Calculated properties

Task: estimate the DFT (PBE) result for TiO2 (P42/nmc) (at 2 GPa).
Answer: computed E$_g$ 2.49 eV
In experiments on TiO2 (phase not stated) at ambient pressure, the band gap is 3.0 eV (bulk).

Task: estimate the DFT (PBE) result for BaSrHfTiO6 (Pmmm).
Answer: average volume per atom 13.7 Å³ per atom

Task: estimate the DFT (PBE) result for rock-salt ScAs (Fm-3m).
Answer: average volume per atom 20.6 Å³ per atom
In the lab, ScAs (Fm-3m) shows a volume of 20.39 Å³/atom (diffraction).

Q: What does DFT (PBEsol) give for Co1 Fe2 Ni8 Pt1 (Amm2, No. 38) (ε_[001] = -2.4%, uniaxial)?
A: The DOS within ~0.4 eV of E$_F$ is 1.069 states/eV per atom, the degree of spin polarisation around E$_F$ is -49.83 %, the largest local spin magnetic moment μ$_{spin}$ is 2.764 μ_B, the strain energy is 6.044 meV/atom and the uniaxial stress (+ tensile, − compressive) is -7.552 GPa.

Q: What does rigid-ion Morse (force field) give for 2H-ScCuO2 (P63/mmc) (+0.8% biaxial strain in the (0001) plane)?
A: The strain energy is 1.343 meV/atom and the mean biaxial stress (tension positive) is 2.082 GPa.

Task: estimate the MACE-MPA-0 (machine-learned potential) result for Co2 Fe2 Ni7 Ti1 (P$\bar{4}$m2, No. 115).
Answer: bulk modulus 201 GPa

Task: estimate the DFT (PBEsol) result for LiLu4InS8 (F-43m).
Answer: reciprocal of the direction-averaged inverse hole effective mass 0.479 m0

Q: What does PBE0@PBE give for Al5P2As3 (Cm)?
A: The computed E$_g$ is 2.73 eV.

Task: estimate the PET-OMat-S (machine-learned potential) result for Ge (I4/mmm, No. 139).
Answer: elastic stiffness c11 49.96 GPa, elastic stiffness c12 68.23 GPa, elastic stiffness c13 46.36 GPa, elastic stiffness c33 85.04 GPa and elastic stiffness c44 33.15 GPa

Task: estimate the DFT-LDA result for ordered Cd$_{0.5}$Zn$_{0.5}$O (R3m, No. 160) (remark: without LO-TO splitting).
Answer: highest Γ-point phonon frequency 563 cm-1

Task: estimate the DFT (PBEsol) result for Co1 Si1 V1 (F$\bar{4}$3m, No. 216) (remark: without LO-TO splitting).
Answer: highest Γ-point phonon frequency 373 cm-1

Task: estimate the DFT (PBEsol) result for Ge1 Hg1 Se2 (Pmn2$_1$, No. 31) ((001) biaxial strain, ε = +2.4%).
Answer: longest Se bond length in the first coordination shell 3.122 Å and strain perpendicular to the (001) plane -0.917 %

Task: estimate the HSE06@PBE result for Zr3Ge3N8 (R3) (+2.4% biaxial strain in the (0001) plane).
Answer: computed direct gap E$_g$,dir 2.179 eV

Task: estimate the DFT-LDA result for RuCu9Al2 (P-3m1).
Answer: DOS within ~0.4 eV of E$_F$ 0.478 states/eV per atom

Q: What does HSEsol give for ordered Cd$_{0.75}$Mg$_{0.25}$S$_{0.75}$Se$_{0.25}$ (R3m, No. 160)?
A: The computed direct gap E$_g$,dir is 2.372 eV.

Q: What does MACE-MPA-0 (machine-learned potential) give for ordered Cu$_2$P$_{0.5}$As$_{0.5}$ (P4mm, No. 99)?
A: The E$_f$ is 0.02 eV atom⁻¹.

Task: estimate the PET-OMat-S (machine-learned potential) result for Co3 Ge1 S2 Sn1 (R$\bar{3}$m, No. 166).
Answer: lowest ω$_{opt}$(Γ) (< 0 if imaginary) -83.32 cm-1

Q: What does r2SCAN meta-GGA give for Mg3 Pb1 Se2 Te2 (R3m, No. 160)?
A: The reciprocal of the direction-averaged inverse hole effective mass is 0.421 m0.

Task: estimate the MACE-MPA-0 (machine-learned potential) result for 18R-ZnS (R3m) (started as R3m (form 1)).
Answer: average volume per atom 20.2 Å³ per atom
Measurements on ZnS (8-layer polytype, P63mc) find a volume of 19.71 Å³/atom (diffraction).

Task: estimate the PET-OMAD-S (machine-learned potential) result for ordered InP$_{0.25}$Sb$_{0.75}$ (Pmm2, No. 25).
Answer: bulk modulus 46 GPa

Task: estimate the r2SCAN meta-GGA result for Ga2 Ge2 S5 (P$\bar{3}$m1, No. 164) (remark: doubtful: it includes the strain energy of another functional's geometry).
Answer: E$_f$ -0.44 eV atom⁻¹

Task: estimate the DFT (PBEsol) result for ordered TiGe$_{0.5}$Si$_{1.5}$ (C2, No. 5).
Answer: DOS within ~0.2 eV of E$_F$ 0.365 states/eV per atom

Q: What does DFT (PBEsol) give for gamma-Si$_3$N$_4$ ((001) biaxial strain, ε = -1.5%)?
A: The strain energy is 7.136 meV/atom and the mean biaxial stress (tension positive) is -9.410 GPa.

Task: estimate the PBE+U result for FeMn2As2O9 (I4cm).
Answer: lattice parameter along the a axis 9.393 Å and c-axis lattice parameter 9.977 Å